Calculated properties

Stillinger-Weber (force field) gives CdHgZnS₃ [P3m1] (-2% (0001) biaxial strain) (remark: without LO-TO splitting) a top zone-centre optical mode of 453 cm-1.
PBE gives anatase TiO2 [I41/amd] (+2% biaxial strain in the (001) plane) an atomic volume of 11.8 Å³ per atom. As measured, unstrained TiO2 (I41/amd) has a volume of 12.01 Å³/atom (diffraction).
PBEsol predicts that Fe₄RhCo₃ [P4/mmm] (at 9 GPa) has a relative volume change of -3.691 %.
LDA predicts that Pb₄SeSTe₂ [P4/mmm] has a formation energy from the elements of -0.46 eV/atom.
MACE-MPA-0 (machine-learned potential) predicts that NiCu9 [P-6m2] (+2% uniaxial strain along [11-20], other dimensions held) has an E_strain of 2.901 meV/atom and an axial stress under uniaxial loading (tensile positive) of 3.773 GPa.
r2SCAN gives BaPbSn₂O₆ [P4/mmm] (lattice fixed to that of BaPbTi₂O₆) (remark: doubtful) a hole effective mass (harmonic mean over directions) of 0.924 m_0.
PBE+D3 gives Al₃B₅As₈ [P3m1] a DOS within ~0.4 eV of EF of 0.310 states/eV per atom.
PBE predicts that ZnMn₂Se₄ [Fd3̄m] (+1.2% (001) biaxial strain) has a magnetic moment per atom of 1.13 μB/atom.
PBEsol gives SnSi7C5Ge3 [Pm] (+0.75% biaxial strain in the (010) plane) a DOS within ~0.4 eV of EF of 0.201 states/eV per atom, an E_strain of 1.270 meV/atom and a mean biaxial stress (tension positive) of 2.044 GPa.
LDA predicts that Cd3SeTe2 [C222] has a DOS within ~0.2 eV of EF of 0.007 states/eV per atom.
PBE gives Ca6SnPbO2 [Fm-3m] a lattice parameter a of 9.726 Å, a crystallographic density Dx of 4.320 g/cm^3 and an average distance from each atom to its closest neighbor of 2.633 Å.
r2SCAN gives Mn₂CoNi [Pmmm] (remark: doubtful: the average over energy may be far from the value at the Fermi level itself, and can even change the other way) a DOS within ~0.4 eV of EF of 0.805 states/eV per atom and a spin polarization around the Fermi energy of -43.49 %.
rev-vdW-DF2 predicts that CdGeSb₂Te₅ [P3m1] has a formation energy from the elements of -0.15 eV/atom.
PBEsol predicts that Y₂ScInN₄ [C2/m] (uniaxially strained by -1.2% along [001]) has an E_strain of 1.593 meV/atom and an axial stress under uniaxial loading (tensile positive) of -3.283 GPa.
LDA gives LaZn [Pm3̄m] an atomic volume of 24.2 Å³ per atom. When it is measured, the volume is 26.37 Å³/atom (diffraction).
PET-OMAD-S (machine-learned potential) gives Ru₃Sb₄ [C2/m] (uniaxially strained by +0.75% along [010]) an atomic volume of 19.5 Å³ per atom.
HSE06 gives AgAuO [Cmme] a calculated Eg of 1.67 eV.
LDA predicts that CuSi₄ [Ccce] has a DOS within ~0.4 eV of EF of 0.321 states/eV per atom.
PBE gives ZrWGe [P3m1] a stiffness matrix element C13 of 127.1 GPa, a stiffness matrix element C33 of 228.3 GPa, a stiffness matrix element C44 of 71.07 GPa, a Drude plasma energy ħω_p averaged over directions of 3.622 eV, an intraband plasma energy for polarisation parallel to the basal plane of 3.777 eV and an intraband plasma frequency ωp (E ∥ c) of 3.289 eV.
PBE gives ordered In₀.₇₅Al₀.₂₅As [R3m] an atomic volume of 28.0 Å³ per atom.
LDA gives fluorite-type Al₂Cu a lowest optical-branch frequency at the BZ center (negative for an imaginary mode) of 269.6 cm-1.
PBE predicts that In₄TeSe₂S [Cm] has a formation energy from the elements of -0.39 eV/atom.
GW (G₀W₀@LDA) predicts that CsCl-type CsH has a calculated direct band gap of 4.483 eV. Experimentally, CsH (Fm-3m) has a band gap of 4.4 eV (at zero pressure).
MACE-MPA-0 (machine-learned potential) gives InGa₂As₂Sb [P3m1] (uniaxially strained by -2.4% along [11̄00]) an atomic volume of 27.6 Å³ per atom.